Measurements on PbTiO3 (P4mm) find a volume of 12.63 Å³/atom (diffraction). PBEsol gives PbTiO3 (Amm2) a volume of 12 Å³/atom.
PBEsol predicts that AgAu (P4/mmm) (1 + 1 superlattice) has a volume of 17 Å³/atom.
MS2 predicts that a two-dimensional (2D) nanosheet of cobalt ditelluride (CoTe2) (remark: doubtful: it includes the strain energy of another functional's geometry) has a formation energy of -0.3 eV/atom.
LDA gives a two-dimensional (2D) nanosheet of cadmium iodide (CdI2) (bilayer, parallel stacking, I over Cd) an ionization energy of 6.3 eV.
PBE gives a two-dimensional (2D) nanosheet of PtSSe (bilayer, 0° twist, Se atop Se) (remark: doubtful) an electron affinity of 5.4 eV.
PBE gives rhombohedral BaSrCa2N2Cl2 (R3m) ((2,2) superlattice) a mean electron effective mass of 1.08 m_e.
PET-OMat-S (machine-learned potential) gives rhombohedral MnRuO3 (R3c) (remark: doubtful: it relaxed to a cell whose proportions differ from the given one's by over 8%) a volume of 11 Å³/atom.
PW91 gives a two-dimensional (2D) nanosheet of vanadium ditelluride (VTe2) (bilayer, one layer rotated by 180°, Te over deeper-lying Te) a net magnetic moment of 0.3 μB/atom.
HSE06@PBE gives a two-dimensional (2D) nanosheet of Ga2SeS (double layer, interlayer rotation 180°, S at the Ga top site) (remark: doubtful) an electron affinity of 3.4 eV.
GLLB-SC gives a two-dimensional (2D) nanosheet of PbSb2Te4 (bilayer, parallel stacking, Te over Sb) a theoretical smallest direct gap of 0.901 eV.
r²SCAN+D3(BJ) gives a two-dimensional (2D) nanosheet of germanium diselenide (GeSe2) (two monolayers stacked with a 180° twist, selenium above selenium) an electron affinity of 5.8 eV.
PET-OMAD-S (machine-learned potential) predicts that hexagonal Ba2AgAuBi2 (P-6m2) ((1,1) superlattice) has a volume of 32 Å³/atom.
PET-OMAD-S (machine-learned potential) gives TiNbTa2Si8 (C222) (2 + 2 superlattice) a formation energy of -0.6 eV/atom.
PET-OMat-S (machine-learned potential) gives tetragonal FeCoNi (I4mm) a formation energy of 0.0 eV/atom.
MACE-MPA-0 (machine-learned potential) predicts that tulameenite (FePt2Cu) (remark: not the ground state) has a volume of 14 Å³/atom.
r²SCAN+D3(BJ) predicts that a sheet of Sb2SeTe2 (remark: doubtful) has an electron affinity of 4.0 eV.
MACE-MPA-0 (machine-learned potential) predicts that Sb3AlAs2P2 (Pmm2) (1 + 1 superlattice) has a volume of 25 Å³/atom.
LDA predicts that a sheet of NbNI (two layers, turned 180°, I over N) has a theoretical band gap of 0.0 eV.
PBEsol predicts that rhombohedral In2B2N2SbAs (R3m) ((2,2) superlattice) has a density of states within about 0.4 eV of the Fermi level of 0.081 states/eV per atom.
AM05 predicts that orthorhombic Sc2ZrAs2Se2 (Pmmm) has a density of states within about 0.4 eV of the Fermi level of 0.366 states/eV per atom.
MACE-MPA-0 (machine-learned potential) predicts that hexagonal lanthanum chloride has a volume of 27 Å³/atom.
optB88-vdW gives HfCoNi (Imma) (1 + 1 superlattice) a density of states within about 0.4 eV of the Fermi level of 1.089 states/eV per atom and a largest spin moment on one atom of 0.000 μB.
PBE+D3(BJ) predicts that trigonal Hf2S2TeSe (P3m1) ((1,1) superlattice) has an elastic constant C44 of 13.15 GPa and a Poisson's ratio (Hill average) of 0.214.
PET-MAD-S 1.6 (machine-learned potential) gives Zn2SSe (P3m1) a volume of 21 Å³/atom.